FeCoB2 (space group Pmn21) by DFT-PBE => unit-cell parameter a 2.991 Å, lattice parameter b 5.317 Å, unit-cell parameter c 3.959 Å, ρ 7.196 g cm⁻³, average nearest-neighbour interatomic distance 1.960 Å, average bond length from Co to its 7 closest atoms 2.112 Å
InGaPAs (space group Pmm2) by DFT-PBE => unit-cell parameter a 4.111 Å, lattice parameter b 4.138 Å, unit-cell parameter c 5.880 Å, ρ 4.821 g cm⁻³, average nearest-neighbour interatomic distance 2.486 Å, average bond length from As to its 4 closest atoms 2.565 Å
Zn2PI, sheet, two layers, turned 180°, I over P by PBE+D3(BJ) => unit-cell parameter a 4.033 Å, average nearest-neighbour interatomic distance 2.406 Å, thickness d from the bottommost to the topmost atom 11.38 Å, interlayer separation d (center to center) 7.566 Å
GeSb₂Te₄, sheet, bilayer, 180° twist, Te above subsurface Te by rev-vdW-DF2 => unit-cell parameter a 4.245 Å, average nearest-neighbour interatomic distance 2.984 Å, thickness d from the bottommost to the topmost atom 25.21 Å, interlayer separation d (center to center) 14.10 Å
RuCo₄ (space group C2/m) by DFT-PBEsol => unit-cell parameter a 8.259 Å, lattice parameter b 2.515 Å, unit-cell parameter c 6.080 Å, ρ 10.23 g cm⁻³, average nearest-neighbour interatomic distance 2.439 Å, angle β between the conventional lattice vectors a and c 120.1 deg
MoSe₂, sheet, two monolayers in the same orientation, selenium above molybdenum by PBE+D3(BJ) => unit-cell parameter a 3.280 Å, average nearest-neighbour interatomic distance 2.527 Å, thickness d from the bottommost to the topmost atom 9.703 Å, interlayer separation d (center to center) 6.354 Å
HfSeTe, sheet, two layers, turned 180°, Te over Te by PBE+D3(BJ) => unit-cell parameter a 3.806 Å, average nearest-neighbour interatomic distance 2.735 Å, thickness d from the bottommost to the topmost atom 9.843 Å, interlayer separation d (center to center) 6.472 Å
TiSiC₂ (space group P6₃mc) by DFT-PBEsol => unit-cell parameter a 3.174 Å, unit-cell parameter c 10.65 Å, ρ 3.572 g cm⁻³, average nearest-neighbour interatomic distance 1.931 Å, average bond length from Ti to its 4 closest atoms 2.012 Å
TiSe2, sheet, two layers, turned 180°, Se over Ti by PBE+D3(BJ) => unit-cell parameter a 3.475 Å, average nearest-neighbour interatomic distance 2.545 Å, thickness d from the bottommost to the topmost atom 9.223 Å, interlayer separation d (center to center) 6.084 Å
Sr₄As₂O (space group I4/mmm) by DFT-r2SCAN => unit-cell parameter a 4.857 Å, unit-cell parameter c 16.36 Å, ρ 4.442 g cm⁻³, average nearest-neighbour interatomic distance 2.743 Å, average bond length from Sr to its 2 closest atoms 2.703 Å [expt.: a = 4.831 Å]
ZrTe2, sheet, two layers, parallel, Te over Zr by PBE+D3(BJ) => unit-cell parameter a 3.881 Å, average nearest-neighbour interatomic distance 2.894 Å, thickness d from the bottommost to the topmost atom 10.56 Å, interlayer separation d (center to center) 6.888 Å
Bi₂S₃, sheet, two monolayers in the same orientation, sulfur above bismuth by r2SCAN+D3(BJ) => unit-cell parameter a 4.009 Å, average nearest-neighbour interatomic distance 2.772 Å, thickness d from the bottommost to the topmost atom 16.11 Å, interlayer separation d (center to center) 9.502 Å
GaS, sheet by r2SCAN+D3(BJ) => unit-cell parameter a 3.575 Å, average nearest-neighbour interatomic distance 2.327 Å, thickness d from the bottommost to the topmost atom 4.587 Å
InAlO3, sheet by PBE+D3(BJ) => unit-cell parameter a 3.120 Å, average nearest-neighbour interatomic distance 1.979 Å, thickness d from the bottommost to the topmost atom 4.836 Å
SbGaSe₂Te, sheet, bilayer, parallel stacking, Se over Se by PBE+D3(BJ) => unit-cell parameter a 3.928 Å, average nearest-neighbour interatomic distance 2.763 Å, thickness d from the bottommost to the topmost atom 16.08 Å, interlayer separation d (center to center) 9.457 Å
CoNiCu (space group P3m1) by DFT-PBEsol => unit-cell parameter a 2.462 Å, unit-cell parameter c 6.100 Å, ρ 9.393 g cm⁻³, average nearest-neighbour interatomic distance 2.434 Å, average bond length from Co to its 12 closest atoms 2.465 Å
cubic CsPbF₃ (space group Pm-3m) by DFT-PBEsol => unit-cell parameter a 4.809 Å, ρ 5.928 g cm⁻³, average nearest-neighbour interatomic distance 2.604 Å, average bond length from Pb to its 6 closest atoms 2.405 Å [expt.: a = 4.8 Å, density = 6 g/cm³]
NiBr₂, sheet, bilayer, parallel stacking, Br above subsurface Br by PBE+D3(BJ) => unit-cell parameter a 3.640 Å, average nearest-neighbour interatomic distance 2.530 Å, thickness d from the bottommost to the topmost atom 8.874 Å, interlayer separation d (center to center) 6.050 Å
Pb5SnSe6 (space group C2/m) by DFT-r2SCAN => unit-cell parameter a 7.538 Å, lattice parameter b 13.06 Å, unit-cell parameter c 7.539 Å, ρ 7.732 g cm⁻³, average nearest-neighbour interatomic distance 3.054 Å, angle β between the conventional lattice vectors a and c 109.5 deg
Cs₂CdPbBr₆ (space group Fm-3m) by DFT-PBEsol => unit-cell parameter a 11.34 Å, ρ 4.847 g cm⁻³, average nearest-neighbour interatomic distance 3.011 Å, average bond length from Br to its 2 closest atoms 2.836 Å
rutile SnO2 (space group P42/mnm) by DFT-PBE => unit-cell parameter a 4.816 Å, unit-cell parameter c 3.230 Å, ρ 6.681 g cm⁻³, average nearest-neighbour interatomic distance 2.084 Å, average bond length from Sn to its 6 closest atoms 2.086 Å [expt.: a = 4.74, c = 3.187 Å (powder, room-temperature XRD), density = 6.95 g/cm³ (298 K)]
HfZrNbN₃ (space group P3m1) by DFT-PBE => unit-cell parameter a 3.204 Å, unit-cell parameter c 7.801 Å, ρ 9.690 g cm⁻³, average nearest-neighbour interatomic distance 2.242 Å, average bond length from Hf to its 6 closest atoms 2.249 Å
InSe, sheet by PBE+D3(BJ) => unit-cell parameter a 4.027 Å, average nearest-neighbour interatomic distance 2.663 Å, thickness d from the bottommost to the topmost atom 5.391 Å
SnS2, sheet, two layers, parallel, S over a deeper S by PBE+D3(BJ) => unit-cell parameter a 3.666 Å, average nearest-neighbour interatomic distance 2.584 Å, thickness d from the bottommost to the topmost atom 8.793 Å, interlayer separation d (center to center) 5.828 Å
NiPt₂ (space group Fm-3m) by DFT-PBEsol => unit-cell parameter a 5.675 Å, ρ 16.31 g cm⁻³, average nearest-neighbour interatomic distance 2.457 Å, average bond length from Pt to its 4 closest atoms 2.457 Å
CdMgZn2S4 (space group P3m1) by DFT-PBEsol => unit-cell parameter a 3.915 Å, unit-cell parameter c 12.89 Å, ρ 3.841 g cm⁻³, average nearest-neighbour interatomic distance 2.363 Å, average bond length from S to its 4 closest atoms 2.406 Å
AgAuY₂O₄ (space group P-6m2) by DFT-PBEsol => unit-cell parameter a 3.512 Å, unit-cell parameter c 12.10 Å, ρ 7.022 g cm⁻³, average nearest-neighbour interatomic distance 2.079 Å, average bond length from Y to its 6 closest atoms 2.264 Å
MoTe₂, sheet, 180°-twisted bilayer with Te in the hollow position by rev-vdW-DF2 => unit-cell parameter a 3.544 Å, average nearest-neighbour interatomic distance 2.732 Å, thickness d from the bottommost to the topmost atom 10.89 Å, interlayer separation d (center to center) 7.266 Å
ZrN (space group P6₃/mmc) by DFT-PBE => unit-cell parameter a 3.194 Å, unit-cell parameter c 5.495 Å, ρ 7.199 g cm⁻³, average nearest-neighbour interatomic distance 2.299 Å, average bond length from Zr to its 6 closest atoms 2.299 Å [expt.: ZrN (fcc, Fm-3m): density = 7.09 g/cm³]
TaSe₂, sheet, bilayer, parallel stacking, Se over Se by PBE+D3(BJ) => unit-cell parameter a 3.432 Å, average nearest-neighbour interatomic distance 2.598 Å, thickness d from the bottommost to the topmost atom 10.21 Å, interlayer separation d (center to center) 6.836 Å
CoI₂, sheet, bilayer, 180° twist, I above subsurface I by rev-vdW-DF2 => unit-cell parameter a 3.834 Å, average nearest-neighbour interatomic distance 2.648 Å, thickness d from the bottommost to the topmost atom 9.205 Å, interlayer separation d (center to center) 6.294 Å
WSSe, sheet, two layers, parallel, S over W by PBE+D3(BJ) => unit-cell parameter a 3.218 Å, average nearest-neighbour interatomic distance 2.454 Å, thickness d from the bottommost to the topmost atom 9.473 Å, interlayer separation d (center to center) 6.212 Å